Calculated properties

| Formula | Symmetry | Case | observed | Functional | Remark | EA [eV] |
|---|---|---|---|---|---|---|
| alpha-SnSe | Pnma | sheet, 1 layer | SnSe (orthorhombic (GeS-type, Pnma)): electron affinity 4.03 eV ((100) face, photoemission plus optical absorption) | rev-vdW-DF2 | - | 3.54 |
| beta-TaNO | - | (001)-oriented surface, 10.2 Å thin film | - | DFT-PBE | - | 5.05 |
| monoclinic HfZrS3Te | #8 | isolated sheet, thickness 1 layer | - | DFT-r2SCAN | - | 5.06 |
| trigonal InSc2N3 | #156 | (11-20)-oriented surface, 3.4 Å thin film | - | DFT-HSE06 | - | 2.25 |
| ferroelectric LiNbO3 | R3c | (11-20) surface, 5.1 Å film | LiNbO3 (R3c): electron affinity 1.5 eV | DFT-PBEsol | - | 2.78 |
| wurtzite zinc(II) oxide | - | (10-10)-oriented surface, 8.4 Å thin film | electron affinity 4.6 eV (single crystal, (10-10) face, sputtered and annealed, extrapolated to time zero after annealing, ARUPS) | DFT-PBEsol | - | 4.86 |
| LiBiCl2Br2 | Cmmm | sheet, 1 layer | - | PBE+D3(BJ) | - | 3.66 |
| hexagonal silicon carbide (SiC) | #194 | (10-10)-oriented surface, 4.9 Å thin film | SiC (4H, P63mc): electron affinity 3.2 eV | DFT-PBEsol | - | 5.79 |
| triclinic NbSe2Br2 | #2 | isolated sheet, thickness 1 layer | - | PBE+D3(BJ) | - | 4.14 |
| AlHfN2F | P-6m2 | (11-20) surface, 11.6 Å film | - | DFT-PBE | - | 3.46 |
| orthorhombic cadmium antimonide (CdSb) | #61 | (001)-oriented surface, 8.7 Å thin film | - | DFT-PBE | - | 3.76 |
| tetragonal CsKH2F4 | #97 | (100)-oriented surface, 14.8 Å thin film | - | HSE06@PBE | doubtful: the cells may differ in a second way, such as a distortion that only some of them made, so their differences needn't come from the stated change | 0.87 |
| trigonal Ge2Sb2Se5 | #164 | isolated sheet, thickness 1 layer | - | rev-vdW-DF2 | - | 4.86 |
| AgAlTe2 | I-42d | (110) surface, 13.2 Å film | - | HSE06@PBE | - | 3.69 |
| trigonal Hg2SSe | #156 | (11-20)-oriented surface, 8.5 Å thin film | - | DFT-PBEsol | - | 4.70 |
| monoclinic GaAl2Sb3 | #8 | (010)-oriented surface, 13.0 Å thin film | - | DFT-PBEsol | - | 4.21 |
| AlGa3N4 | - | sheet | - | DFT-PBE | - | 2.87 |
| 2H-germanium | - | (11-20)-oriented surface, H-terminated 4.1 Å slab | - | DFT-HSE06 | - | 2.42 |
| orthorhombic PbSnO2 | #74 | (110)-oriented surface, 5.9 Å thin film | - | HSE06@PBE | - | 3.11 |
| tetragonal lanthanum copper oxytelluride (LaCuOTe) | #129 | (100)-oriented surface, 8.3 Å thin film | - | MS2 | - | 1.91 |
| orthorhombic GeSc2Se2Te2 | #44 | (010)-oriented surface, 8.5 Å thin film | - | DFT-PBE | - | 4.15 |
| monoclinic BiSb3Se3Te3 | #8 | isolated sheet, thickness 1 layer | - | PBEsol+D3(BJ) | doubtful | 4.74 |
| zincblende boron phosphide | - | (110)-oriented surface, 11.2 Å thin film | - | DFT-HSE06 | - | 5.07 |
| cubic potassium iodide (KI) | #225 | (001)-oriented surface, 14.0 Å thin film | KI (Fm-3m): electron affinity 1.1 eV | DFT (LDA) | - | 1.92 |